Computed values

Q: What does MACE-MPA-0 (machine-learned potential) give for Mn2Ni4PbGa (R-3m)?
A: The shear modulus (Hill average) is 35.79 GPa, the Young's modulus (Hill average) is 98.18 GPa, the elastic constant C11 is 234.5 GPa, the elastic constant C12 is 97.47 GPa, the elastic constant C13 is 93.38 GPa and the elastic constant C33 is 145.0 GPa.

Task: estimate the PBEsol result for ordered Zr$_{0.5}$Ti$_{0.5}$PdSn (P$\bar{4}$m2, #115) (at 6 GPa).
Answer: lowest optical phonon at the zone centre (negative if imaginary) 105.8 cm⁻¹

Task: estimate the r2SCAN+rVV10 result for FeZnTe$_2$ (P$\bar{4}$m2, #115).
Answer: largest spin moment on one atom 3.095 μB

Q: What does PBE give for monoclinic HfO2 (P21/c)?
A: The volume is 11.8 Å³/atom.
Experimentally, it has a volume of 11.53 Å³/atom (diffraction).

Q: What does revTPSS give for a 2D form of ScSbSeTe$_2$ (under an in-plane biaxial strain of -1.2%) (remark: doubtful)?
A: The ionization potential is 5.68 eV.

Task: estimate the r2SCAN result for CeC$_3$O$_6$H$_3$ (R3m, #160) (-2% equibiaxial strain in (0001)).
Answer: density of states within about 0.4 eV of the Fermi level 0.223 states/eV per atom, spin polarisation near the Fermi level 99.98 % and largest spin moment on one atom 0.960 μB

Task: estimate the LDA result for Sc2InAlN4 (P2/m) (-1% biaxial strain in the (001) plane).
Answer: longest distance from Al to its first shell of neighbours 2.144 Å and strain normal to the (001) plane 0.476 %

Task: estimate the PBEsol result for Pb2SSe (P4/mmm) (remark: doubtful: it includes the strain energy of another functional's geometry).
Answer: energy relative to the R3m structure -287.6 meV/atom

Task: estimate the r2SCAN result for NbO$_2$ (Pa$\bar{3}$, #205).
Answer: volume 10.8 Å³/atom
As measured, NbO2 (I41/a) has a volume of 11.68 Å³/atom (diffraction).

Task: estimate the PET-OMat-S (machine-learned potential) result for ScVAs$_2$ (R$\bar{3}$m, #166) (-1.6% equibiaxial strain in (0001)).
Answer: energy relative to the unstrained cell 3.889 meV/atom and mean in-plane stress, positive in tension -2.236 GPa

Task: estimate the LDA result for ordered TiSnS$_{3.5}$Se$_{0.5}$ (P3m1, #156) (uniaxial ε_[1$\bar{1}$00] = +1.6%, ε$_⊥$ = 0).
Answer: computed band gap 0.00 eV

Q: What does BLYP+D3 give for ordered Mg$_{0.25}$Zn$_{0.75}$O (Pmm2, #25) (+1.5% (001) biaxial strain, out-of-plane dimension fixed) (remark: doubtful)?
A: The hole mass (harmonic mean over directions) is 0.619 m_e.

Task: estimate the PBE result for CrCoSi (Pnma, #62).
Answer: magnetic moment 0.00 μB/atom

Q: What does r2SCAN give for a 2D form of GeBi$_2$Te$_4$ (remark: doubtful)?
A: The electron affinity is 4.83 eV.

Q: What does rev-vdW-DF2 give for ordered Zr$_{0.5}$Ti$_{0.5}$O$_2$ (Cmmm, #65) (+0.75% axial strain in the [001] direction)?
A: The computed smallest direct gap is 2.122 eV.
In experiments on unstrained Zr0.5Ti0.5O2 (alloy, Pbcn), the band gap is 3.65 eV (diffuse reflectance at room temperature).

Task: estimate the HSE06@PBE result for Mo2Se3Te (P3m1) (-0.75% uniaxial strain along [0001]).
Answer: computed smallest direct gap 1.679 eV
As measured, Mo2Se3Te (alloy, P63/mmc) has an optical gap of 1.42 eV (1 layer, photoluminescence peak).

Task: estimate the PBEsol result for Ni2In-type Rb$_2$S (P6$_3$/mmc, #194).
Answer: formation energy -0.97 eV/atom
Measurements on Rb2S (Fm-3m) find a formation enthalpy of -361 kJ/mol (298 K).

Task: estimate the PBEsol result for ordered Sc$_{0.75}$Ga$_{0.25}$N (R$\bar{3}$m, #166) (same cell size and shape as Sc$_3$InN$_4$).
Answer: static dielectric constant 75.6

Q: What does PBE give for a 2D form of ordered W$_{0.5}$Mo$_{0.5}$Te$_2$ (under an in-plane biaxial strain of +2.4%)?
A: The electron affinity is 4.09 eV.

Q: What does PBE give for Sr$_2$TiRuO$_6$ (P4/mmm, #123)?
A: The volume is 12.3 Å³/atom.

Q: What does r2SCAN give for ordered MgGe$_{0.5}$Sn$_{0.5}$O$_3$ (Cc, #9) (+1.5% equibiaxial strain in (100))?
A: The energy relative to the unstrained cell is 2.310 meV/atom and the mean in-plane stress, positive in tension is 2.215 GPa.

Task: estimate the PBE result for PbCaHf$_2$O$_6$ (P4/mmm, #123) (remark: doubtful).
Answer: hole mass (harmonic mean over directions) 0.531 m_e

Q: What does r2SCAN give for Ti$_3$Co$_3$PbSi$_2$ (P$\bar{6}$2m, #189)?
A: The volume is 14.3 Å³/atom.

Task: estimate the PBE+D3(BJ) result for ScSbSe$_2$Te (P2/m, #10) (remark: doubtful: the gap is so narrow that the bands may be inverted).
Answer: electron effective mass 0.38 m_e

Q: What does PBEsol give for ordered W$_{0.25}$Mo$_{0.75}$N (C2/m, #12) (-2.4% equibiaxial strain in (100))?
A: The volume is 9.5 Å³/atom.

Task: estimate the PBE result for NiAs-type CrTe (P63/mmc).
Answer: density of states within about 0.2 eV of the Fermi level 0.520 states/eV per atom, spin polarisation near the Fermi level 48.10 % and largest spin moment on one atom 3.651 μB
In the lab, CrTe (P63/mmc) shows an ordered moment of 2.45 μB (NiAs type, for Cr).

Task: estimate the LDA result for PbGePAs (R3m, #160).
Answer: formation energy 0.10 eV/atom

Task: estimate the GFN1-xTB (tight binding) result for Si$_2$GeN$_4$ (P2$_1$/m, #11) (-2.4% equibiaxial strain in (100)).
Answer: hole mass (harmonic mean over directions) 2.009 m_e, energy relative to the unstrained cell 13.81 meV/atom and mean in-plane stress, positive in tension -7.980 GPa

Task: estimate the PW91 result for MnZn3 (Cmmm) (remark: not the ground state).
Answer: computed band gap 0.00 eV

Q: What does PBEsol give for AsGa2AlN4 (Pm)?
A: The computed band gap is 0.00 eV.

Q: What does AM05 give for Cs$_4$Si$_3$Te$_3$ (Fmm2, #42)?
A: The density of states within about 0.2 eV of the Fermi level is 0.306 states/eV per atom.

Task: estimate the BLYP result for Zr$_3$Sn$_3$N$_8$ (R$\bar{3}$m, #166).
Answer: formation energy -0.50 eV/atom